DFT results

We ran r2SCAN+rVV10 on TiMoS$_2$Te$_2$ (P$\bar{6}$m2) and found that its theoretical density is 5.749 g cm⁻³, its mean nearest-neighbour (NN) spacing is 2.591 Å, its cell length a is 3.439 Å, its lattice parameter c is 13.06 Å and its ⟨d⟩ from the Ti site to its 6 NNs is 2.473 Å.
When Zr$_3$S$_2$Se$_2$Te$_2$ (P3m1) (P3m1 atomic arrangement with 16% mixed pairs) is calculated with r2SCAN+D3(BJ), the atomic volume is 26.8 A^3/atom.
When Cr$_5$AlSi$_4$ (P4/mmm) is calculated with DFT (r2SCAN), the atomic volume is 12.4 A^3/atom.
When ScGaWO$_6$ (P$\bar{3}$1c) is calculated with vdW-DF-cx (remark: doubtful), the m$_e$* is 0.91 m0.
We ran DFT (PBEsol) on CsRbZnH$_4$ (Cmcm) and found that its compression modulus is 17 GPa.
We ran DSH on scandium orthoniobate (Cmmm) (under uniaxial strain of -1.6% in the [100] direction) and found that its computed band gap is 4.41 eV. Measurements on unstrained ScNbO4 (monoclinic wolframite-type, P2/c) find a band gap of 4.8 eV (powder, UV-vis diffuse reflectance).
We ran SevenNet-0 (machine-learned potential) on Ga$_4$P$_3$F$_3$ (Cm) and found that its atomic volume is 17.9 A^3/atom.
We ran MS-B86bl on Hf$_2$ZrO (Cc) and found that its atomic volume is 17.3 A^3/atom.